First-principles data

[rMS-RPBEl] MgY2Pd3Al4 (space group P-4m2, No. 115): DOS within ~0.4 eV of EF = 0.578 states/eV per atom
[HSE06] double perovskite strontium aluminum tantalate (space group Fm-3m, No. 225), S dopant on an O site, 1 in 24: calculated maximum bandgap in the neighbourhood of the Fermi energy = 4.604 eV, calculated occupied-unoccupied gap = 4.604 eV
[HSE06] Hf2Nb2Zn (space group I4/mmm), (110) surface, 7.0 Å film: DOS within ~0.2 eV of EF = 0.550 states/eV per atom
[SOGGA] In5AlP4Sb2 (space group Pmm2, No. 25), neutral antisite Sb on the In sublattice (next to 2 P and 2 Sb), 24-atom cell (remark: doubtful): total spin magnetic moment of the cell = 0.102 μB, maximum spin magnetic moment on a single atom = 0.016 μB
[GAM] TiGe2 (space group P6222): calculated band gap Eg = 0.0 eV; vs measured: TiGe2 (Fddd): band gap 0 eV (metallic, no gap)
[PBEsol] Sb4SSeTe4, neutral vacancy on the Sb sublattice (site 4 of 4) in a sheet, 20-atom cell: geometric thickness (center to center of the outermost atoms) = 7.540 Å, mean outward NN displacement Δr around the defect = -0.066 Å, largest atomic shift in the host crystal = 1.404 Å
[PBEsol] MgNiSn2 (100) surface (space group Cmmm, No. 65), 9.2 Å film: E_surf = 0.9 J m⁻²
[r²SCAN] SrAuAl6 (space group P4/mmm): volume = 20 Å^3/atom
[r²SCAN] CrIr7 (space group Fm-3m), Co substituting for Cr, 1 in 4: DOS within ~0.4 eV of EF = 0.812 states/eV per atom, spin polarisation near the Fermi level = 13.72 %, maximum spin magnetic moment on a single atom = 2.510 μB
[LDA] InGa3Te2Se2 (space group P3m1, No. 156), neutral antisite In on the Se sublattice (site 3 of 4), 48-atom cell, from the pure elements (remark: doubtful: it includes the strain energy of another functional's geometry): formation energy E_f = 2.4 eV
[HSE03] La3AuAg3 (space group Imm2), (010) surface, 9.4 Å film: DOS within ~0.2 eV of EF = 0.870 states/eV per atom
[PBEsol] Sc4As3Te (space group P63/mmc, No. 194), Ni dopant on an As site (site 1 of 2), 1 in 18: DOS within ~0.4 eV of EF = 0.354 states/eV per atom
[PET-OMat-S (machine-learned potential)] Mg2Rh2Zn (space group P4/mbm, No. 127): VRH shear modulus G = 41.99 GPa, modulus of elasticity (Hill average) = 110.2 GPa, C11 = 160.2 GPa, C12 = 101.3 GPa, C13 = 67.04 GPa, C33 = 116.6 GPa
[r2SCAN+D3(BJ)] laitakarite (Bi4Se3) (space group R-3m, No. 166), Cl dopant on a Se site (3-fold site), 1 in 12: ΔE_sub = -0.1 eV
[PBEsol+DMFT] LuFe2Si2 (space group I4/mmm), neutral Fe vacancy, 25-atom cell: max. long-lived d moment (PM state) = 0.487 μB, maximum short-time (τ = 0) d-shell moment = 1.765 μB
[PET-OMat-S (machine-learned potential)] AgAu3Sb4Te4 (space group Cm) (remark: doubtful: it relaxed to a cell whose proportions differ from the given one's by over 8%): volume = 29 Å^3/atom
[PBEsol] LaYGa2 (space group P4/mmm): volume = 24 Å^3/atom
[r²SCAN] YAu3Ga2 (space group C2/m): shortest interatomic distance d_min = 2.545 Å
[vdW-DF2] MgB4 (magnesium tetraboride) (space group Pnma, No. 62): volume = 9 Å^3/atom; vs measured: volume 9.04 Å³/atom (diffraction)
[PBEsol] YAg7Al5 (space group C2): DOS within ~0.4 eV of EF = 0.294 states/eV per atom
[LDA] Pb5Sn2S7 (space group P-1, No. 2), neutral vacancy on the Pb sublattice (site 3 of 3), 28-atom cell, from the pure elements (remark: doubtful: it includes the strain energy of another functional's geometry): formation energy E_f = 1.8 eV
[HSE06] CoRh3As4S4 (space group R3, No. 146): volumetric mass density = 7.085 g/cm³, mean NN distance = 2.302 Å, a-axis length = 8.076 Å, unit-cell edge length c = 9.902 Å, average distance between Rh and its 6 nearest neighbours = 2.405 Å, average distance between Co and its 6 nearest neighbours = 2.340 Å
[r²SCAN] Pt2Pd (110) surface (space group I4/mmm, No. 139), 5.9 Å film: WF = 5.5 eV
[rev-vdW-DF2] B6P5As (space group Cm, No. 8), neutral As self-interstitial, 24-atom cell, from the pure elements (remark: doubtful: it includes the strain energy of another functional's geometry): formation energy E_f = 8.8 eV